DFT results

Calculations on Ta5Mo2 [I4/mmm] with PET-OMAD-S (machine-learned potential) (remark: without LO-TO splitting) yield a highest zone-center phonon frequency of 218 cm⁻¹.
With DFT-LDA, we obtain for B2 cobalt monoaluminide [Pm-3m] (remark: without LO-TO splitting) a highest zone-center phonon frequency of 351 cm⁻¹.
With r²SCAN, we obtain for A-type yttrium(III) oxide (+2.4% biaxial strain in the (0001) plane) (remark: without LO-TO splitting) a highest zone-center phonon frequency of 480 cm⁻¹. As measured, unstrained Y2O3 (Ia-3) has a highest zone-centre phonon of 592 cm⁻¹ (powder, Raman).
With r²SCAN, we obtain for Cd4SSeTe2 [R3m] (-0.5% biaxial strain in the (0001) plane) (remark: without LO-TO splitting) a highest zone-center phonon frequency of 268 cm⁻¹.
Calculations on zinc blende beryllium sulphide [F-43m] (+2% biaxial strain in the (110) plane) with r²SCAN (remark: without LO-TO splitting) yield a highest zone-center phonon frequency of 546 cm⁻¹.
Calculations on niobium metal (Nb) [Fddd] (+1.5% biaxial strain in the (010) plane) with GGA-PBEsol (remark: without LO-TO splitting) yield a highest zone-center phonon frequency of 221 cm⁻¹.
Calculations on Ti2CO [P4/mmm] with r²SCAN (remark: without LO-TO splitting) yield a highest zone-center phonon frequency of 577 cm⁻¹.
Calculations on SrCaF4 [R-3m] with GGA-PBEsol (remark: without LO-TO splitting) yield a highest zone-center phonon frequency of 325 cm⁻¹.
With r²SCAN, we obtain for AgGaSeTe [I212121] (remark: without LO-TO splitting) a highest zone-center phonon frequency of 225 cm⁻¹.
With GGA-PBEsol, we obtain for CdHfF6 [Fm-3m] (at 16 GPa) (remark: without LO-TO splitting) a highest zone-center phonon frequency of 798 cm⁻¹.
Calculations on AuIn3Sb2Te2 [P-4m2] with optB88-vdW (remark: without LO-TO splitting) yield a highest zone-center phonon frequency of 170 cm⁻¹.
Calculations on Zr2AuAg [Pmmm] with PET-OMat-S (machine-learned potential) (remark: doubtful: it relaxed to a cell whose proportions differ from the given one's by over 8%; without LO-TO splitting) yield a highest zone-center phonon frequency of 192 cm⁻¹.